Task: estimate the DFT-PBEsol result for WTiC₂ [Pmm2, orthorhombic].
Answer: crystal density 10.20 g cm⁻³, mean distance to the closest neighbouring atom 2.164 angstrom, unit cell dimension a 2.780 angstrom, b-axis length 2.928 angstrom, unit-cell parameter c 5.115 angstrom and mean bond length between the Ti site and its 6 nearest neighbours 2.221 angstrom

When unstrained BAs (zincblende, F-43m) is measured, the band gap is 1.82 eV.
Task: estimate the HSE06@PBE result for cubic boron arsenide [F4̄3m, cubic] (+2.4% uniaxial strain along [111]).
Answer: theoretical bandgap energy 1.8 eV

Q: What does PET-OMat-S (machine-learned potential) give for cubic boron phosphide (+3% biaxial strain in the (001) plane)?
A: The strain energy per atom is 21.72 meV per atom and the mean in-plane stress σ∥ (positive = tensile) is 9.522 GPa.

Task: estimate the rSCAN result for K₄HBr₃ [Pm3̄m, cubic] (remark: doubtful: it includes the strain energy of another functional's geometry).
Answer: mixing energy relative to KBr and KH in the Fm3̄m structure 39.65 meV per atom

In experiments on Na (Im-3m), the bulk modulus is 6.4 GPa (298 K).
Q: What does DFT (LDA) give for sodium (Na) [Im3̄m, cubic]?
A: The bulk modulus K is 9 GPa.

Q: What does DFT-PBEsol give for NiAs-type IrSn [P63/mmc] (-0.8% biaxial strain in the (0001) plane)?
A: The basal-plane ρλ is 9.663 10⁻¹⁶ Ω m², the ρ0λ along c is 14.39 10⁻¹⁶ Ω m², the strain energy per atom is 1.924 meV per atom and the mean in-plane stress σ∥ (positive = tensile) is -2.038 GPa.

Task: estimate the PET-OMat-S (machine-learned potential) result for Zr₂Ag [I4/mmm, tetragonal] (+1.5% biaxial strain in the (001) plane, other dimensions held) (remark: without LO-TO splitting).
Answer: top zone-centre optical mode 188 1/cm

Task: estimate the PW91 result for AuAg₂In [P3m1, trigonal].
Answer: average DOS within approximately ±0.2 eV of the Fermi level 0.212 states/eV per atom

Q: What does PET-OMat-S (machine-learned potential) give for boron nitride (BN) [F4̄3m, cubic] (+2% biaxial strain in the (111) plane, other dimensions held)?
A: The strain energy per atom is 14.23 meV per atom and the mean in-plane stress σ∥ (positive = tensile) is 18.47 GPa.

In experiments on ZrAs (P63/mmc) at ambient pressure, the volume is 20.16 Å³/atom (diffraction).
Task: estimate the DFT-PBEsol result for TiP-type zirconium monoarsenide [P6₃/mmc, hexagonal] (at 16 GPa).
Answer: atomic volume 18 A^3/atom

Q: What does DFT-PBEsol give for D022 NbGa₃?
A: The ab-plane electron-phonon resistivity at 300 K is 24.38 micro-ohm cm, the ρph(300 K) along c is 22.99 micro-ohm cm, the electron-phonon coupling constant λ is 0.120 and the electron MFP at 300 K is 25.37 nm.

Task: estimate the DFT-r2SCAN result for rock-salt hafnium carbide.
Answer: atomic volume 12 A^3/atom